Computed values

Q: What does r²SCAN give for In4NP3 (R3m, rhombohedral)?
A: The volume per atom is 23 Å3/atom.

Task: estimate the WC result for CaLiBi (I4/mmm, tetragonal).
Answer: mean density of states in a window of roughly ±0.2 eV centred on E_F 0.280 states/eV per atom

Q: What does rVV10 give for Sb2SnSe5 (P1) (-2.4% biaxial strain in the (001) plane, other dimensions held)?
A: The calculated smallest direct gap is 0.945 eV.

Q: What does PET-OMAD-S (machine-learned potential) give for In7P2As4Sb (R3m, rhombohedral)?
A: The volume per atom is 28 Å3/atom.

Task: estimate the BEEF-vdW result for Y2Si2S7 (C2/m, monoclinic).
Answer: m_h* (harmonic average over directions) 1.026 mₑ

Q: What does PET-OMat-S (machine-learned potential) give for Ba2Cu2CoO2Se2 (I4/mmm, tetragonal) (remark: without LO-TO splitting)?
A: The maximum zone-center phonon frequency (no LO-TO splitting) is 387 1/cm.

Q: What does PBEsol give for NbCuRhAl (P4mm, tetragonal)?
A: The formation enthalpy is -0.5 eV/atom.

Task: estimate the r2SCAN+rVV10 result for NiAg8 (I4/mmm, tetragonal).
Answer: calculated energy gap 0.0 eV

Task: estimate the HSE06+D3(BJ) result for Zr2SnS6 (C2/m, monoclinic).
Answer: formation enthalpy -1.4 eV/atom

Task: estimate the r2SCAN+SOC result for Sr2Ag3Al (Cm, monoclinic).
Answer: mean density of states in a window of roughly ±0.2 eV centred on E_F 0.580 states/eV per atom

Q: What does PET-OMat-S+D3(BJ) (machine-learned potential) give for silicon monophosphide (P-3m1, trigonal) (-2% biaxial strain parallel to (0001))?
A: The E_strain is 9.611 meV atom⁻¹ and the mean in-plane normal stress in the tension-positive convention is -4.200 GPa.

Task: estimate the r²SCAN result for MgSrCu2 (P6_3/mmc, hexagonal).
Answer: mean density of states in a window of roughly ±0.2 eV centred on E_F 0.442 states/eV per atom

Q: What does r²SCAN give for YKSe2 (P-3m1, trigonal)?
A: The formation enthalpy is -2.0 eV/atom.

Task: estimate the r²SCAN result for InGa2AlAs4 (R3m, rhombohedral) (remark: doubtful).
Answer: static dielectric constant ε_0 13

Q: What does r²SCAN give for MgAg2SnSe4 (P-42m, tetragonal) (+3% [001] uniaxial strain)?
A: The unit-cell parameter a is 5.860 Å, the c is 6.411 Å, the mass density is 5.089 g/cm³, the average distance from each atom to its closest neighbor is 2.594 Å, the shortest Ag nearest-neighbour distance is 2.662 Å and the largest Ag–ligand distance in the first coordination shell is 2.662 Å.

Task: estimate the N12 result for NaGeP (R3m, rhombohedral).
Answer: lowest zone-center optical phonon frequency (negative if imaginary) 106.3 1/cm, mean electronic dielectric constant ε_∞ 10.00 and zero-frequency electronic refractive index (directional average) 3.163

Q: What does HSE06+BSE give for zinc-blende aluminium phosphide (+3% biaxial strain parallel to (111))?
A: The BSE refractive index at 589 nm is 3.193.
In experiments on unstrained AlP (zincblende, F-43m), the refractive index is 3 (300 K).

Task: estimate the HSE06 result for BaTiAs2 (P6_3/mmc, hexagonal) (+3.6% biaxial strain parallel to (0001)) (remark: without LO-TO splitting).
Answer: maximum zone-center phonon frequency (no LO-TO splitting) 249 1/cm

Task: estimate the PBEsol result for thallium(I) orthoborate (P6_3/m, hexagonal).
Answer: volume per atom 19 Å3/atom
In the lab, it shows a volume of 20.09 Å³/atom (diffraction).

Task: estimate the rVV10 result for HfMoWO8 (P3m1, trigonal) (remark: doubtful: it relaxed to a cell whose proportions differ from the given one's by over 8%).
Answer: average electron effective mass 0.95 mₑ

Q: What does PBEsol give for Ta2RhAl3 (P6_3/mmc, hexagonal)?
A: The K_0 is 188 GPa.

Q: What does LDA give for SnHgSe2 (R3m, rhombohedral)?
A: The average electron effective mass is 0.37 mₑ.

Task: estimate the LDA result for Al5P2As2Sb (I-4m2, tetragonal) (lattice fixed to that of Ga5P2As2Sb).
Answer: calculated smallest direct gap 0.851 eV

Q: What does r²SCAN give for CMo2 (P-3m1, trigonal) (-1.5% biaxial strain parallel to (10-10))?
A: The c is 4.578 Å, the mass density is 9.217 g/cm³, the average distance from each atom to its closest neighbor is 2.095 Å, the shortest Mo nearest-neighbour distance is 2.095 Å, the largest Mo–ligand distance in the first coordination shell is 2.116 Å and the strain perpendicular to the (10-10) plane is 1.095 %.
In experiments on unstrained CMo2 (CMo2 type, hexagonal, P-3m1), the density is 9.06 g/cm³ (x-ray). In experiments on unstrained CMo2 (CMo2 type, pseudohexagonal, P-3m1), a = 3.002, c = 4.729 Å.

Task: estimate the HSE12s result for Y2TeSe (R3m) (-1.5% uniaxial strain along [11-20]).
Answer: mean density of states in a window of roughly ±0.2 eV centred on E_F 0.121 states/eV per atom, E_strain 1.719 meV atom⁻¹ and σ_uniaxial (tensile > 0) -1.408 GPa

Task: estimate the B3PW91 result for CsK2InCl6 (R3, rhombohedral) (+1% biaxial strain parallel to (0001)).
Answer: calculated energy gap 5.4 eV

Q: What does PBEsol give for Ti2Pd3 (C2/m, monoclinic)?
A: The mean density of states in a window of roughly ±0.2 eV centred on E_F is 1.035 states/eV per atom.

Task: estimate the PBEsol+DMFT result for NiTi (P21/m).
Answer: maximum long-time d-shell magnetic moment in the paramagnetic phase 0.097 μB, maximum equal-time d-shell moment 1.630 μB and quasiparticle mass enhancement 1.211

Task: estimate the PBEsol result for EuMg2Au (Cmcm, orthorhombic) (remark: without LO-TO splitting).
Answer: maximum zone-center phonon frequency (no LO-TO splitting) 238 1/cm

Q: What does PBEsol give for Pd3In (Pm-3m, cubic) (-1.6% [110] uniaxial strain)?
A: The mean density of states in a window of roughly ±0.2 eV centred on E_F is 0.819 states/eV per atom, the average Fermi velocity is 3.541 10⁵ m/s, the E_strain is 1.675 meV atom⁻¹ and the σ_uniaxial (tensile > 0) is -2.356 GPa.

Task: estimate the PBEsol result for MgCd2Zn4O7 (Cm) (-1% biaxial strain in the (001) plane).
Answer: lowest zone-center optical phonon frequency (negative if imaginary) 46.91 1/cm

Q: What does HSE06 give for Mg2Pb3S3Se2 (R-3m, rhombohedral) (-1% biaxial strain parallel to (10-10))?
A: The strain perpendicular to the (10-10) plane is 0.946 %.